At the BLYP level, sigma-Ta2Al [P42/mnm] shows a formation energy of -0.23 eV per atom. Experiment gives Ta2Al (P42/mnm) a formation enthalpy of -34.2 kJ/mol (298 K, Knudsen effusion mass spectrometry).
At the rev-vdW-DF2 level, Gd5Si3 [P63/mcm] shows a formation energy of -0.68 eV per atom.
According to PBE0, hexagonal YMnO3 [P63cm] has a formation energy of -2.89 eV per atom.
At the LAK level, rocksalt CdO shows a formation energy of -1.36 eV per atom. Measurements on it find a formation enthalpy of -258.2 kJ/mol, or -1.338 eV/atom (fcc, 298 K).
According to r²SCAN+D3, B2 YRh [Pm-3m] has a formation energy of -0.88 eV per atom. As measured, it has a formation enthalpy of -152 kJ/mol.
According to optB88-vdW, rocksalt ScN has a formation energy of -2.19 eV per atom. When ScN (Fm-3m) is measured, the formation enthalpy is -75 kcal/mol (298 K).
According to r²SCAN+D4, double perovskite Cs2NaBiCl6 has a formation energy of -1.91 eV per atom.
At the PBEsol level, Co3S4 [Fd-3m] shows a formation energy of -0.56 eV per atom. When it is measured, the formation enthalpy is -360 kJ/mol (298 K, thermochemical tables).
According to r²SCANh, Hg2SO4 [P2/c] has a formation energy of -1.07 eV per atom. As measured, it has a formation enthalpy of -741.99 kJ/mol (298 K).
At the MS2 level, ScF3 [Pm-3m] shows a formation energy of -3.97 eV per atom. When it is measured, the formation enthalpy is -1629.2 kJ/mol, or -4.2214 eV/atom (298 K).
At the OFR2 level, NaCl-type ThN shows a formation energy of -1.72 eV per atom. Measurements on ThN (Fm-3m) find a formation enthalpy of -391.2 kJ/mol, or -2.027 eV/atom (298 K).
According to r²SCAN, K3Cr2P3S12 [P21/c] has a formation energy of -0.90 eV per atom.
At the r²SCAN+rVV10 level, hexagonal Pr2O3 shows a formation energy of -3.61 eV per atom. Experimentally, it has a formation enthalpy of -3.784 eV/atom (La2O3 type, 298 K).
According to r²SCAN+D4, cadmoindite (CdIn2S4) has a formation energy of -0.83 eV per atom.
At the BEEF-vdW level, Ba5In4Te4S7 [Imm2] shows a formation energy of -1.37 eV per atom.
According to BLYP, Cs2HgSn3Se8 [P212121] (remark: it relaxed far from the starting structure) has a formation energy of -0.60 eV per atom.
According to vdW-DF3-opt2, FeSi-type OsSi [P213] has a formation energy of -0.33 eV per atom. Experimentally, OsSi (P213) has a formation enthalpy of -65.2 kJ/mol (298 K).
At the BLYP level, Ca3Ga3TaSi2O14 [P321] shows a formation energy of -2.74 eV per atom.
At the rev-vdW-DF2 level, Laves phase RbBi2 shows a formation energy of -0.37 eV per atom.
At the r²SCAN+rVV10 level, α-Ta2C [P-3m1] shows a formation energy of -0.72 eV per atom. In the lab, it shows a formation enthalpy of -203 kJ/mol (298 K).
At the rVV10 level, kesterite-type Cu2ZnGeSe4 shows a formation energy of -0.33 eV per atom.
According to PBE+D3, corundum-type Mg4Ta2O9 has a formation energy of -2.89 eV per atom.
According to PET-OMat (a learned potential that was trained on PBE), at its own relaxed structure and not DFT's, zinc-blende InAs [F-43m] has a formation energy of -0.23 eV per atom. As measured, InAs (F-43m) has a formation enthalpy of -58 kJ/mol (cubic).
According to PBE, MgB4 [Pnma] has a formation energy of -0.14 eV per atom. In the lab, it shows a formation enthalpy of -25.1 kcal/mol (298 K, high-temperature equilibrium).
At the r²SCAN+rVV10 level, cubic Y2O3 [Ia-3] shows a formation energy of -3.92 eV per atom. When it is measured, the formation enthalpy is -1905 kJ/mol (C-type).
According to optB86b-vdW, δ-Y2S3 has a formation energy of -2.22 eV per atom. Measurements on it find a formation enthalpy of -1180 kJ/mol, or -2.446 eV/atom (298 K).
According to optB86b-vdW, stannite-type Cu2CoSnS4 has a formation energy of -0.35 eV per atom.
At the r²SCAN, corrected for spin-orbit coupling level, A15 Nb3Pb [Pm-3n] shows a formation energy of 0.02 eV per atom. In the lab, it shows a formation enthalpy of -41.6 kJ/mol (high-temperature direct synthesis calorimetry).
At the MS2 level, Zn2P2S6 [C2/m] shows a formation energy of -0.45 eV per atom.
According to SCAN, CsCl-type YMg has a formation energy of -0.11 eV per atom. When it is measured, the formation enthalpy is -25.3 kJ/mol (by calorimetry).
At the HSE06 level, orthorhombic NdFeO3 shows a formation energy of -2.69 eV per atom. When it is measured, the formation enthalpy is -1358 kJ/mol (298.15 K, solid-state electrochemical cells and DSC).
According to HSE06, corrected for spin-orbit coupling, rocksalt InTe has a formation energy of -0.34 eV per atom. When InTe (I4/mcm) is measured, the formation enthalpy is -17.2 kcal/mol (298 K).